When monoclinic SrLa2O4 (space group #12) is calculated with HSE06+D3(BJ), the calculated smallest direct gap is 3.927 eV. When orthorhombic CsPSSe2 (space group #71) (-1.6% uniaxial strain along [100]) is calculated with DFT (r2SCAN), the calculated smallest direct gap is 1.583 eV. We ran DD-r²SCANH on tetragonal YAgTe2 (space group #113) and found that its calculated smallest direct gap is 1.673 eV. As measured, Ag3PS4 (Pmn21) has an optical gap of 2.43 eV (at room temperature, by diffuse reflectance). We ran mBJ on cubic Ag3PS4 (silver thiophosphate) (space group #215) and found that its calculated smallest direct gap is 1.782 eV. We ran r²SCAN+D3(BJ)-ATM on Sr4Sb2O (space group I4mm) (+2.4% biaxial strain in the (001) plane) and found that its calculated smallest direct gap is 1.537 eV. When orthorhombic KGaO2 (potassium metagallate) (space group #33) (on the lattice of KAlO2) is calculated with TM (remark: doubtful: the cell isn't fully relaxed), the calculated smallest direct gap is 3.400 eV. We ran hybrid DFT (HSE06) on tetragonal Mg4Sb2O (space group #139) (on the lattice of Mg4Bi2O) and found that its calculated smallest direct gap is 1.279 eV. We ran TASK on hexagonal MoN2 (molybdenum dinitride) (space group #187) (+0.75% biaxial strain in the (0001) plane) and found that its calculated smallest direct gap is 1.194 eV.